LDA run on rhombohedral Ge3Si2 (R3m, No. 160), (0001)-plane biaxial strain: -2.4% (remark: doubtful: the gap is so narrow that the bands may be inverted) finished: hole conductivity effective mass (directional harmonic mean) = 0.098 m_e
PET-OMAD-S (machine-learned potential) run on rock-salt InSb (Fm-3m) finished: V/N = 27 Å3/atom; vs lab value: InSb (F-43m): volume = 33.98 Å³/atom (diffraction)
MACE-MPA-0 (machine-learned potential) run on Sb2S3, 2D sheet, uniaxial strain of +2% in the sheet plane, transverse to the shortest primitive vector, no Poisson relaxation finished: total energy per atom referenced to zero strain = 0.659 meV atom⁻¹, uniaxial membrane stress (negative in compression) = 0.244 N/m
PBEsol run on MgSi (Cmcm) finished: density of states N(E) averaged over approximately EF ± 0.2 eV = 0.371 states/eV per atom, average band velocity magnitude at EF = 7.248 10⁵ m/s